Computed values

According to GGA-PBE, CoMn (R$\bar{3}$m, No. 166) (remark: doubtful) has a DOS within ~0.2 eV of E$_{F}$ of 1.642 states/eV per atom and an average v$_{F}$ of 3.182 10⁵ m/s.

At the revPBE level, VN (Fm-3m) (on the lattice of NbN) (remark: doubtful) shows a DOS within ~0.2 eV of E$_{F}$ of 1.224 states/eV per atom.

According to GGA-PBE, AuInSTe (R3m, No. 160) (external pressure of 3 GPa) (remark: doubtful: the average over energy may be far from the value at the Fermi level itself, and can even change the other way) has a DOS within ~0.2 eV of E$_{F}$ of 0.080 states/eV per atom.

At the RPBE level, fcc Ni (initial structure: Fmmm) shows a DOS within ~0.2 eV of E$_{F}$ of 1.651 states/eV per atom, an average v$_{F}$ of 2.874 10⁵ m/s, a DOS spin polarization near E$_{F}$ of -79.24 %, a largest single-site spin moment (m$_{max}$) of 0.714 μB and an energy relative to fcc of 0.00 meV/atom. Measurements on it find an ordered moment of 0.62 μB (for Ni, neutron scattering).

At the DFT-LDA level, ScIn2P2Sb (P-6m2) shows a DOS within ~0.2 eV of E$_{F}$ of 0.400 states/eV per atom.

According to GGA-PBE, TiMoRu$_{3}$Co$_{3}$ (P$\bar{4}$m2, No. 115) has a DOS within ~0.2 eV of E$_{F}$ of 1.022 states/eV per atom.

According to GGA-PBE, ZrTiSi$_{2}$ (Cmmm, No. 65) (keeping the NbTiSi$_{2}$ lattice) has a DOS within ~0.2 eV of E$_{F}$ of 0.573 states/eV per atom.

At the DFT-LDA level, SnPtTe$_{4}$ (P2/m, No. 10) ((010)-plane biaxial strain: -3%) (remark: doubtful) shows a DOS within ~0.2 eV of E$_{F}$ of 0.392 states/eV per atom.